GeBi2Te4 (space group R-3m), sheet, 2 layers by HSE03 => computed band gap 0.89 eV; vs experimental value: bulk GeBi2Te4 (R-3m): band gap 0.2 eV
2H-WTe2 (space group P63/mmc), sheet, 3 layers by PBE+rVV10L => computed band gap 0.92 eV; vs experimental value: WTe2 (1T'): band gap 0.06 eV (monolayer, film, epitaxial, approximate, spin-orbit gap, STS and ARPES)
ordered In0.25Ga0.25Al0.5P (space group R3m, rhombohedral) by PBEsol => computed band gap 1.18 eV
alpha-SeSn by rev-vdW-DF2 => computed band gap 0.55 eV; vs experimental value: band gap 0.9 eV (orthorhombic)
GeIn2O7Si (space group Cm, monoclinic) by PBE => computed band gap 2.24 eV
HgTe(1 1 0) slab (space group F-43m, cubic), 6.9 Å thick film by HSEsol => computed band gap 1.38 eV; vs experimental value: bulk HgTe (zincblende, F-43m): band gap 0.0 eV (298 K, zero-gap, direct)
BrCl2CsCu (space group Cmcm, orthorhombic) by PBE => computed band gap 0.00 eV
GeSb2SeTe3 (space group R3m, rhombohedral), two-dimensional structure, 1-layer slab by rev-vdW-DF2 (remark: doubtful: the k-points may have missed a band edge, or a crossing of bands) => computed band gap 0.72 eV
ordered Al0.5Ga0.5As (space group Cm, monoclinic) by HSE06@PBE => computed band gap 1.83 eV
O3SnZn(0 0 1) slab (space group C2/m, monoclinic), 15.3 Å thick film by PBE => computed band gap 1.61 eV; vs experimental value: O3SnZn (phase not stated): band gap 3.5 eV (1e+20 carriers per cm³)
Ruddlesden-Popper CdCl4Rb2 by PBEsol => computed band gap 3.14 eV
GaLiO2(0 0 1) slab (space group I4_1/amd, tetragonal), 8.5 Å thick film by HSE06 => computed band gap 3.16 eV; vs experimental value: GaLiO2 (Pna21): optical gap 5.6 eV (at an unstated temperature, on a sample made by ion exchange)